DFT results

MgZnO2 [Cm, No. 8] by MACE-MPA-0 (machine-learned potential) (remark: without LO-TO splitting) -> top zone-centre optical mode 513 cm-1
BeSc2P2S [P-6m2] by PBE -> hole effective mass (harmonic mean over directions) 0.399 m₀
HfCo2 [Fd-3m, No. 227], at 9 gigapascals by PBE -> V/N 12.9 Å^3/atom [measured: HfCo2 (Fd-3m) at ambient pressure: volume 13.68 Å³/atom (diffraction)]
MgGaAlO4 [Imma], +1.5% biaxial strain in the (001) plane by HSE06@PBE -> theoretical direct band gap 5.518 eV
B2PN [P-4m2], -1.6% biaxial strain in the (001) plane by GW (G₀W₀@PBE) -> theoretical direct band gap 1.235 eV
ZrHfNbN3 [Imm2, No. 44] by PBEsol -> formation enthalpy -1.74 eV/atom
platinum monogermanide [Pnma, No. 62], constrained to the NiGe lattice by r2SCAN -> DOS near E_F (about ±0.2 eV) 0.169 states/eV per atom
TaAsI [P-6m2, No. 187], constrained to the TaPI lattice by r²SCAN+D3(BJ) -> average nearest-neighbour interatomic distance 2.675 Å, d_avg (As site to first-shell neighbours) 2.619 Å
zinc-blende gallium monophosphide [F-43m, No. 216] by HSE06@PBE -> theoretical direct band gap 2.450 eV [measured: smallest direct gap 2.8 eV]
W2Nb2Se3Te5 [P3m1] by LDA -> theoretical band-gap energy 0.00 eV
magnesium germanium nitride [P-6m2, No. 187] by PET-OMat-S (machine-learned potential) (remark: without LO-TO splitting) -> top zone-centre optical mode 621 cm-1
HfSi2O6 [C2] by RPBE -> theoretical direct band gap 5.541 eV